Computed values

Crystal & Space group & Functional & Remark & Formation enthalpy [eV/atom] & experiment \\
\hline
TaP & P-6m2 & PET-OMAD-S (machine-learned potential) & - & -1.01 & - \\
ZrSi3C2Ge2 & Amm2 & DFT (PBEsol) & - & 0.18 & - \\
In5P3As2 & Imm2 & r2SCAN meta-GGA & - & -0.38 & - \\
V2CrNbTa2C4 & Pm & revTPSS & doubtful & -0.49 & - \\
InGa2P2Sb & P3m1 & PET-OMAD-S (machine-learned potential) & - & -0.21 & - \\
Ti2SnBaO6 & Pmm2 & DFT (PBE) & doubtful: it includes the strain energy of another functional's geometry & -2.66 & - \\
Ga8CuY2 & P4/mmm & DFT (PBEsol) & doubtful: it includes the strain energy of another functional's geometry & -0.45 & - \\
SnGe & P63/mmc & DFT (PBE) & - & 0.19 & - \\
Cd5S3Se2 & R3m & PET-MAD-S 1.6 (machine-learned potential) & - & -0.80 & - \\
HfSrSb2S2 & P4mm & PET-OMat-S (machine-learned potential) & - & -0.98 & - \\
BaMnIn4O8 & Imm2 & PBE+U & - & -1.96 & - \\
C14 Mg2Y & P63/mmc & LAK & doubtful: it includes the strain energy of another functional's geometry & -0.14 & formation enthalpy -42.61 kJ/mol (calorimetry) \\
Tl2Ga2SeTe3 & Cmcm & PET-OMAD-S (machine-learned potential) & - & -0.37 & - \\
MgSrS2 & R-3m & PET-OMAD-S+D3(BJ) (machine-learned potential) & - & -1.96 & - \\
AlZn2Cu3 & P4/mmm & PW91 & doubtful: it includes the strain energy of another functional's geometry & -0.13 & - \\
Sn2SeTe & R-3m & r2SCAN meta-GGA & doubtful: it includes the strain energy of another functional's geometry & -0.33 & - \\
tetragonal tungstia & P4/ncc & DFT (PBEsol) & - & -2.20 & WO3 (P21/c): formation enthalpy -201.45 kcal/mol (298 K, yellow form) \\
SnCuLi2 & F-43m & DFT (PBEsol) & - & -0.35 & - \\
SnSi2 & Cm & PET-OMat-S (machine-learned potential) & - & 0.15 & - \\
CuNiRu & P3m1 & r2SCAN meta-GGA & doubtful: it includes the strain energy of another functional's geometry & 0.20 & - \\
Pd2CuAgNi2 & Amm2 & r2SCAN meta-GGA & doubtful: it includes the strain energy of another functional's geometry & 0.32 & - \\
Ni6CoFe & R-3m & DFT (PBEsol) & - & 0.08 & - \\
Ga2PAs & Ima2 & vdW-DF-cx & doubtful: it includes the strain energy of another functional's geometry & -0.34 & - \\
TiBe12 & I4/mmm & PET-OMAD-S (machine-learned potential) & - & -0.15 & - \\
MgGeO2 & P4mm & rev-vdW-DF2 & - & -1.81 & - \\
La4Ga2N5 & C2/m & r²SCAN+D4 & doubtful: it includes the strain energy of another functional's geometry & -1.22 & - \\
Fe6Nd3Li2 & Im-3m & DFT (PBE) & - & 0.21 & - \\
V3Sc3N8 & P-6 & r2SCAN meta-GGA & - & -1.23 & - \\
cubic perovskite cesium trifluorozincate & - & SCAN & - & -2.75 & - \\
Ru5Nb2Ta3 & P2/m & DFT (PBE) & - & -0.33 & - \\
P4Te3 & R-3m & r2SCAN meta-GGA & doubtful: it includes the strain energy of another functional's geometry & 0.30 & - \\
VNbP2 & Imm2 & MACE-MPA-0 (machine-learned potential) & - & -0.88 & - \\